rock-salt LaSe [Fm-3m] | PET-MAD-S 1.6 (machine-learned potential) | formation energy -2.3 eV per atom; vs expt.: formation enthalpy -398.5 kJ/mol (298.15 K, derived from measured atomisation enthalpy, Knudsen effusion mass spectrometry)
PdPtSTe [Pmm2] | DFT-PBEsol | formation energy -0.3 eV per atom
TiTaAl4 [Imma] | DFT-PBE (remark: doubtful: it includes the strain energy of another functional's geometry) | formation energy -0.3 eV per atom
calcium manganese tin oxide CaMn₃Sn₄O₁₂ [Im-3] | PBE+U | formation energy -2.2 eV per atom
cubic CaTiO₃ | DFT-PBEsol | formation energy -3.2 eV per atom; vs expt.: CaTiO3 (perovskite, Pnma): formation enthalpy -1661 kJ/mol (298.15 K)
ordered GaAs₀.₅Sb₀.₅ [P3m1] | SCAN (remark: doubtful: it includes the strain energy of another functional's geometry) | formation energy -0.2 eV per atom
copper silver chloride CuAgCl₂ [P4/mmm] | rev-vdW-DF2 | formation energy -0.4 eV per atom
BiIn3SeTe5 [Cm] | DFT (LDA) (remark: doubtful: it includes the strain energy of another functional's geometry) | formation energy -0.2 eV per atom
MgSiAs2 [Pna21] | WC (remark: doubtful: it includes the strain energy of another functional's geometry) | formation energy -0.3 eV per atom
titanium tungsten oxide TiWO₅ [I4mm] | DFT-r2SCAN | formation energy -2.6 eV per atom
magnesium niobium oxide MgNb₂O₆ [Cmmm] | DFT-PBEsol | formation energy -2.8 eV per atom; vs expt.: MgNb2O6 (Pbcn): formation enthalpy -2.966 eV/atom (powder, DSC heat of reaction of MgO with Nb2O5)
HfTi3Se8 [Cm] | SevenNet-l3i5 (machine-learned potential) | formation energy -1.0 eV per atom
indium gallium arsenide In₂GaAs₃ [P3m1], P3m1 order with 33% unlike pairs | DFT (LDA) | formation energy -0.2 eV per atom
Ag5NiSn2 [Pmm2] | DFT (LDA) | formation energy 0.0 eV per atom
ZrSi₃CGe₃ [Pmm2] | DFT (LDA) (remark: doubtful: it includes the strain energy of another functional's geometry) | formation energy 0.1 eV per atom
intermetallic ScNbSn₄ [F222] | DFT-PBEsol | formation energy -0.4 eV per atom
RuOS [Pmn21] | DFT-PBEsol | formation energy -0.8 eV per atom
CaMg₂AsBi [P3m1] | DFT-r2SCAN | formation energy -0.9 eV per atom
Au2AsCl [R3m] | DFT-PBE | formation energy 0.1 eV per atom
intermetallic RuPd [Pm-3m] | DFT-r2SCAN | formation energy 0.5 eV per atom
zinc indium hafnium oxide ZnIn₂HfO₆ [P-6m2] | DFT-PBE | formation energy -1.9 eV per atom
CrSi [P213] | AM05 (remark: doubtful) | formation energy -0.4 eV per atom; vs expt.: formation enthalpy -13.1 kcal/mol (298 K)
ordered Ga₀.₂Al₀.₈P [R3m] | DFT-PBEsol | formation energy -0.5 eV per atom
Ga₄NPAs₂ [R3m] | DFT-r2SCAN | formation energy -0.3 eV per atom
calcium titanium oxide CaTi₂O₅ [Cmcm] | DFT-PBE (remark: doubtful: it includes the strain energy of another functional's geometry) | formation energy -3.1 eV per atom
intermetallic FePt₃ [P4/mmm] | DFT-PBE (remark: doubtful: it includes the strain energy of another functional's geometry) | formation energy -0.2 eV per atom; vs expt.: FePt3 (Pm-3m): formation enthalpy -82.6 kJ/mol (give or take 0.024)
ordered In₀.₂Ga₀.₈P [R3m] | PET-OMat-S (machine-learned potential) | formation energy -0.4 eV per atom
intermetallic Co₂PtAl₄ [Cm] | r2SCAN+rVV10 (remark: doubtful: it includes the strain energy of another functional's geometry) | formation energy -0.5 eV per atom
Co₄C₂AsCl [P-6m2] | DFT-PBEsol | formation energy 0.1 eV per atom
tantalum molybdenum vanadium carbide Ta₃MoVC₅ [R3m] | PET-OMat-S (machine-learned potential) | formation energy -0.4 eV per atom
HfVCSi [R3m] | DFT-r2SCAN | formation energy -0.5 eV per atom
Cu2ScGaO4 [Imm2] | DFT (LDA) (remark: doubtful: it includes the strain energy of another functional's geometry) | formation energy -2.1 eV per atom